r²SCAN+D3(BJ) run on Cu₂TeBr₆ (space group #148), -2.4% [11̄00] uniaxial strain (remark: without LO-TO splitting) finished: maximum zone-center phonon frequency (no LO-TO splitting) = 213 cm⁻¹
DFT-PBEsol run on B₄PAsSb₂ (space group #25) (remark: without LO-TO splitting) finished: maximum zone-center phonon frequency (no LO-TO splitting) = 699 cm⁻¹
r²SCAN+rVV10 run on PbSbO₂F (space group #11) (remark: without LO-TO splitting) finished: maximum zone-center phonon frequency (no LO-TO splitting) = 652 cm⁻¹
DFT-HSE06 run on Au₃VSe₄ (space group #215) (remark: without LO-TO splitting) finished: maximum zone-center phonon frequency (no LO-TO splitting) = 298 cm⁻¹
DFT-r2SCAN run on NaS (space group #64) (remark: without LO-TO splitting) finished: maximum zone-center phonon frequency (no LO-TO splitting) = 469 cm⁻¹ [measured: NaS (P63/mmc): highest zone-centre phonon = 450 cm⁻¹ (powder, Raman)]
PET-MAD-S 1.6 (machine-learned potential) run on SrInAlTe₄ (space group #125) (remark: without LO-TO splitting) finished: maximum zone-center phonon frequency (no LO-TO splitting) = 324 cm⁻¹
PET-MAD-S 1.6 (machine-learned potential) run on LaTiN₂ (space group #166) (remark: without LO-TO splitting) finished: maximum zone-center phonon frequency (no LO-TO splitting) = 585 cm⁻¹
r²SCAN+rVV10 run on W2SeS2Te (space group Cm) (remark: without LO-TO splitting) finished: maximum zone-center phonon frequency (no LO-TO splitting) = 417 cm⁻¹
vdW-DF2 run on Lu₃GaN (space group #221) (remark: without LO-TO splitting) finished: maximum zone-center phonon frequency (no LO-TO splitting) = 418 cm⁻¹
DFT-PBEsol run on ZrTi3Si4 (space group Cm), -1% uniaxial strain along [100] (remark: without LO-TO splitting) finished: maximum zone-center phonon frequency (no LO-TO splitting) = 470 cm⁻¹
DFT-PBEsol run on LuAuSi (space group #194) (remark: without LO-TO splitting) finished: maximum zone-center phonon frequency (no LO-TO splitting) = 342 cm⁻¹
DFT-r2SCAN run on LiBa4CuC2O10 (space group I-42m), -0.75% uniaxial strain along [100] (remark: without LO-TO splitting) finished: maximum zone-center phonon frequency (no LO-TO splitting) = 1461 cm⁻¹
EAM (force field) run on CoPt7 (space group I4/mmm) (remark: without LO-TO splitting) finished: maximum zone-center phonon frequency (no LO-TO splitting) = 200 cm⁻¹
DFT-r2SCAN run on orthorhombic perovskite BiInO₃ (space group #33), -1.2% biaxial strain parallel to (001) (remark: without LO-TO splitting) finished: maximum zone-center phonon frequency (no LO-TO splitting) = 610 cm⁻¹
EAM (force field) run on W₂AuPd₃ (space group #25), +0.8% [001] uniaxial strain (remark: without LO-TO splitting) finished: maximum zone-center phonon frequency (no LO-TO splitting) = 175 cm⁻¹
DFT-r2SCAN run on SrLaPd₂Sb₂ (space group #164) (remark: without LO-TO splitting) finished: maximum zone-center phonon frequency (no LO-TO splitting) = 191 cm⁻¹
Stillinger-Weber (force field) run on Cd4SSe2Te (space group R3m), +1% biaxial strain in the (10-10) plane (remark: without LO-TO splitting) finished: maximum zone-center phonon frequency (no LO-TO splitting) = 348 cm⁻¹
DFT-PBEsol run on tetragonal GeP (space group I4mm) (remark: without LO-TO splitting) finished: maximum zone-center phonon frequency (no LO-TO splitting) = 317 cm⁻¹ [measured: GeP (C2/m): highest zone-centre phonon = 375 cm⁻¹ (single crystal, polarised Raman)]
DFT-PBEsol run on Y₂CuO₂ (space group #139), same cell size and shape as Y₂AuO₂ (remark: without LO-TO splitting) finished: maximum zone-center phonon frequency (no LO-TO splitting) = 535 cm⁻¹
DFT-r2SCAN run on BeCd2ZnTe4 (space group R3m) (remark: without LO-TO splitting) finished: maximum zone-center phonon frequency (no LO-TO splitting) = 460 cm⁻¹
GFN1-xTB (tight binding) run on NaAg₄I₅ (space group #139) (remark: without LO-TO splitting) finished: maximum zone-center phonon frequency (no LO-TO splitting) = 178 cm⁻¹
DFT-HSE06 run on TaNbWMo (space group #139), -1.5% biaxial strain parallel to (001) (remark: without LO-TO splitting) finished: maximum zone-center phonon frequency (no LO-TO splitting) = 267 cm⁻¹
DFT-r2SCAN run on In₂SSeTe (space group #8) (remark: without LO-TO splitting) finished: maximum zone-center phonon frequency (no LO-TO splitting) = 289 cm⁻¹
DFT-PBEsol run on PtAg₅ (space group #189) (remark: without LO-TO splitting) finished: maximum zone-center phonon frequency (no LO-TO splitting) = 184 cm⁻¹
DFT-r2SCAN run on In₂Te₅ (space group #87) (remark: without LO-TO splitting) finished: maximum zone-center phonon frequency (no LO-TO splitting) = 191 cm⁻¹
DFT-r2SCAN run on InGaB₂N₄ (space group #38) (remark: without LO-TO splitting) finished: maximum zone-center phonon frequency (no LO-TO splitting) = 944 cm⁻¹
DFT-PBEsol run on Mg₂SnZnO₄ (space group #25) (remark: without LO-TO splitting) finished: maximum zone-center phonon frequency (no LO-TO splitting) = 532 cm⁻¹
PBEsol+D3(BJ)-ATM run on CsTaF₆ (space group #225) (remark: without LO-TO splitting) finished: maximum zone-center phonon frequency (no LO-TO splitting) = 683 cm⁻¹
DFT-r2SCAN run on ZnNi₂In (space group #123) (remark: without LO-TO splitting) finished: maximum zone-center phonon frequency (no LO-TO splitting) = 239 cm⁻¹
DFT-r2SCAN run on Li₂SnO₃ (space group #65), +2.4% [100] uniaxial strain (remark: without LO-TO splitting) finished: maximum zone-center phonon frequency (no LO-TO splitting) = 638 cm⁻¹
MACE-MPA-0 (machine-learned potential) run on BaPdSnSi₂ (space group #107), applied [001]–[110] shear of +1.5% (remark: without LO-TO splitting) finished: maximum zone-center phonon frequency (no LO-TO splitting) = 260 cm⁻¹
DFT-HSE06 run on Pt₃Ga (space group #221), same cell size and shape as Pt₃Sn (remark: without LO-TO splitting) finished: maximum zone-center phonon frequency (no LO-TO splitting) = 158 cm⁻¹